Nb3C2 (R-3c); GGA-PBEsol; calculated electronic band gap 0.00 eV
HfPdSi (P-6m2, #187); r²SCAN; atomic volume 16.2 A^3/atom; vs measured: HfPdSi (Pnma): volume 16.05 Å³/atom (diffraction)
L1₂-ordered Pt3Ag, uniaxial strain ∥ [001]: +1.6%, transverse dimensions constant; GGA-PBEsol; average band velocity magnitude at E_F 4.227 10⁵ m/s; ΔE vs. the undeformed cell 3.459 meV atom⁻¹; uniaxial stress (tension positive) 4.491 GPa
NiCuAl2 (P3m1, #156); SevenNet-l3i5 (machine-learned potential); E_f -0.08 eV/atom
Mo2Pb3Sb (Fmm2), on the lattice of Mo2Sn3Sb; LDA (VWN); electronic DOS in a window of about ±0.2 eV centered on the Fermi energy 0.576 states/eV per atom
rock-salt germanium carbide (Fm-3m, #225); PET-OMat-S (machine-learned potential); total-energy difference E − E_R3m 832.9 meV atom⁻¹
Mg3AgZn2 (P4/mmm, #123); r²SCAN; E_f -0.11 eV/atom
SrAl2TiO6 (R-3, #148); HSE06; CBM effective mass 2.39 m₀